DFT-r2SCAN predicts that orthorhombic LaGaO$_3$ has a r2SCAN-BTE κ$_l$ ∥ a at 300 K of 4.97 W/mK, a r2SCAN lattice thermal conductivity κ$_L$ in the b direction at 300 K from the phonon Boltzmann equation of 3.91 W/mK, a c-axis lattice thermal conductivity at 300 K from the Boltzmann transport equation with r2SCAN of 5.27 W/mK, a thermal-conductivity-weighted median phonon mean free path at 300 K from r2SCAN BTE calculations of 27.2 nm, a mean κ$_{lat}$ at 300 K with no phonon–isotope scattering (r2SCAN phonon BTE) of 4.74 W/mK and a fractional four-phonon contribution to the inverse lifetime of heat-carrying phonons at 300 K from Boltzmann transport theory at the r2SCAN level of 9.2 %.

r2SCANh gives orthorhombic Pb$_2$Sb$_2$O$_7$ [Ima2] a theoretical band gap of 3.24 eV.

Boltzmann equation in r2SCAN+U predicts that NiV2O6 [P-1] has a relative contribution of phonon coherences to the lattice thermal conductivity at 300 K (BTE, r2SCAN+U) of 9.20 % and a mean relative phonon linewidth at 300 K (r2SCAN+U) of 1.7 %.

DFT-r2SCAN predicts that Sr$_2$VO$_4$ [I4/mmm] (remark: the magnetic order is undecided) has a largest atom-resolved magnetic moment of 0.78 μ_B, a J$_s$ of 0.13 T, an absolute value of the spin polarization at E$_F$ of 100 % and an energy change from FM to the most stable non-FM ordering of 0.0 meV per magnetic atom.

r2SCAN+rVV10 predicts that La$_3$ZnSi$_2$ [Pnma] has a cell volume per atom of 26.2 Å3/atom.

r2SCANh gives In2BP3O12 [P63/m] (remark: without LO-TO splitting) a highest Γ-point phonon frequency of 1408 1/cm.

DFT-r2SCAN predicts that Ti(SeO$_3$)$_2$ [P2$_1$/c] has a phonon thermal conductivity κ$_{ph}$ in the direction where it is highest, from the Boltzmann equation with r2SCAN at 300 K of 1.83 W/mK.

DFT-r2SCAN gives ScP5O14 [Pnma] a shear modulus G of 34 GPa and a Young's modulus (Y) of 87 GPa.

DFT-r2SCAN gives Sc$_2$Cu$_2$In [P4/mbm] a formation enthalpy of -0.42 eV per atom.

DFT-r2SCAN predicts that Ti$_4$CNS$_2$ [P$\bar{3}$m1] has a calculated density of 4.75 g cm⁻³, an energy above the lowest-energy combination of other phases of 17 meV per atom, a crystal binding energy relative to isolated atoms of 6.23 eV per atom and a total DOS at the Fermi energy of 0.42 per eV per atom.

r2SCAN+rVV10 gives a SrZn$_2$P$_2$(10$\bar{1}$1) slab [P$\bar{3}$m1] an E$_{vac}$ − E$_{VBM}$ of 3.77 eV. In the lab, SrZn2P2 (P-3m1) shows an ionisation energy of 5 eV (powder, photoelectron yield spectroscopy).

an optimally tuned hybrid (PBE-based, with a spin-orbit correction) gives Cu$_2$B$_2$SeS$_3$ [C2] a theoretical smallest vertical gap minus fundamental gap at the optimally tuned hybrid level of 0.00 eV.

r2SCAN+rVV10 predicts that YBiTe [P4/nmm] has a formation enthalpy of -1.20 eV per atom.

DFT-HSE06 predicts that Sr5W3O14 [Cc] has a formation enthalpy of -2.67 eV per atom.

r2SCAN+rVV10 gives Nb$_3$Bi [Pm$\bar{3}$n] an avg. imaginary dielectric constant from band-to-band transitions (800–2500 nm) of 48.3, a volume-normalized absorption cross-section of a small spherical particle in water, averaged over λ = 700–1350 nm of 3.58 μm² per μm³ and a volume-normalized absorption cross-section of a small spherical particle in water, averaged over λ = 400–700 nm of 9.8 μm² per μm³.

DFT-r2SCAN predicts that hexagonal BaFeO$_3$ has a calculated density of 6.42 g cm⁻³, an energy above the lowest-energy combination of other phases of 23 meV per atom, a crystal binding energy relative to isolated atoms of 5.28 eV per atom and a total DOS at the Fermi energy of 0.22 per eV per atom. As measured, BaFeO3 (perovskite type) has a density of 6.303 g/cm³ (X-ray cell volume).

DFT-r2SCAN predicts that ruthenarsenite (RuAs) has a magnetization M of 0.00 Bohr magnetons per atom.

a fit to the RPA's screening (on r2SCAN's bands) gives LaGaOSe$_2$ [Pca2$_1$] an inverse screening radius of 1.27 Å⁻¹.

r2SCAN+rVV10 gives KTiPSe$_5$ [C2/m] an incompressibility of 19 GPa.

DFT-r2SCAN gives stannite Cu$_2$ZnGeTe$_4$ a calculated density of 5.92 g cm⁻³, an energy above the lowest-energy combination of other phases of 12 meV per atom, a crystal binding energy relative to isolated atoms of 3.01 eV per atom and a total DOS at the Fermi energy of 0.04 per eV per atom. Experimentally, it has a density of 6.067 g/cm³ (stannite, 300 K, X-ray).

phonons alone in r2SCAN, at 300 K gives Pu2C3-type Th$_2$C$_3$ a mean free path of conduction electrons at 300 K with the r2SCAN meta-GGA of 3.0 nm.

DFT-r2SCAN gives a Pd$_5$ZnP(101) slab [P4/mmm] a vacuum work function of 4.53 eV.

r2SCAN+rVV10 gives a cubic ZrO$_2$(211) slab [Fm$\bar{3}$m] a specific surface energy of 1.67 J m⁻². In experiments on ZrO2 (amorphous), the mean surface energy is 0.7 J/m² (surface enthalpy, derived from calorimetric data).

derived from AMSET without the carriers' screening of phonons (r2SCAN's bands fitted to HSE06's, with spin-orbit coupling), and from the phonons' Boltzmann equation (r2SCAN+rVV10) gives MgZnS$_2$ [P$\bar{4}$m2] a maximum p-type thermoelectric figure of merit at 600 K (κ$_L$ scaled from 300 K) of 0.088.

r2SCAN+rVV10 gives Li$_3$Ba$_3$Ag$_2$ [Cmcm] (remark: the magnetic order is undecided) a magnetization M of 0.05 Bohr magnetons per atom.

DFT-r2SCAN predicts that Zn2TiON2 [Cmc21] has a shear modulus G of 51 GPa and a Young's modulus (Y) of 135 GPa.

r2SCANh gives Th2S3-type Ti$_2$O$_3$ a theoretical band gap of 0.82 eV. Measurements on Ti2O3 (corundum, R-3c) find a band gap of 0.2 eV (298 K).

strained cells' levels (r2SCAN, without spin-orbit coupling) gives Na2AgSb [Cmcm] a conduction-band deformation potential of 1.7 eV.

DFT-r2SCAN gives ScCoRu [Cmcm] a largest atom-resolved magnetic moment of 1.68 μ_B, a J$_s$ of 0.39 T, an absolute value of the spin polarization at E$_F$ of 30 % and an energy change from FM to the most stable non-FM ordering of 5 meV per magnetic atom.

DFT-r2SCAN gives a NaZn$_2$Al$_4$(110) slab [Cmmm] a vacuum work function of 3.30 eV.

DFT-r2SCAN predicts that Ag$_2$FeSiS$_4$ [Pmn2$_1$] has a calculated density of 4.28 g cm⁻³, an energy above the lowest-energy combination of other phases of 15 meV per atom and a crystal binding energy relative to isolated atoms of 3.85 eV per atom. As measured, Ag2FeSiS4 (monoclinic) has a density of 4.242 g/cm³ (single crystal, calculated from X-ray cell).

an independent-particle absorption spectrum (r2SCAN, shifted to HSE06's gap) predicts that ScAl3N4 [Pmn21] has a theoretical absorption onset relative to the band gap of 0.27 eV, a refractive-index anisotropy at 589 nm of 0.018 and a refractive index at 589 nm of 2.17.